## rhombohedral La2Co5 (space group R-3m, rhombohedral)
r²SCAN results
E_form: 0.0 eV per atom

## Na2Ni12As7 (space group P-6)
r²SCAN results
calculated density: 7.54 g/cc
energy relative to competing phases: 3 meV/atom
cohesive energy: 4.06 eV per atom
DOS at EF: 0.55 per eV per atom

## MgZn2-type BaMg2
GGA-PBE results
mean atomic volume: 34 Å3/atom
observed: volume = 34.16 Å³/atom (diffraction)

## tetragonal Rb2MnF5 (space group P4/mmm, tetragonal)
r²SCAN results
calculated density: 3.53 g/cc
energy relative to competing phases: -22 meV/atom
cohesive energy: 4.16 eV per atom

## ScTiZn2 (space group Fm-3m)
GGA-PBE results
mean atomic volume: 17 Å3/atom

## CsTl2Bi3Te6 (space group P-3m1)
HSE results
theoretical band gap: 0.9 eV

## orthorhombic SrLuAgTe3 (space group Cmcm, orthorhombic)
GGA-PBEsol results
mean atomic volume: 29 Å3/atom

## rhombohedral Mn3TeCl4 (space group R-3m, rhombohedral)
r2SCAN+U+rVV10 results
remark: the magnetic order is undecided
largest site-resolved magnetic moment: 4.54 μ_B
volume magnetization μ0M: 0.31 T
FM stabilisation energy against the most favourable competing order: -31 meV per magnetic atom

## tetragonal FePd2Au (space group P4/mmm, tetragonal)
r²SCAN results
largest site-resolved magnetic moment: 3.58 μ_B
volume magnetization μ0M: 0.00 T
unsigned degree of spin polarisation at EF: 0.0 %
FM stabilisation energy against the most favourable competing order: -73 meV per magnetic atom

## tetragonal Pu3Ga4Al5 (space group P4/mmm, tetragonal)
r²SCAN results
E_form: -0.4 eV per atom

## Cs2CaBr4 (space group I4/mmm)
r2SCAN+rVV10 results
mean atomic volume: 40 Å3/atom

## monoclinic SbI3
r2SCAN+D4 results
E_form: -0.3 eV per atom
observed: SbI3 (R-3): formation enthalpy = -100.5 kJ/mol (298 K)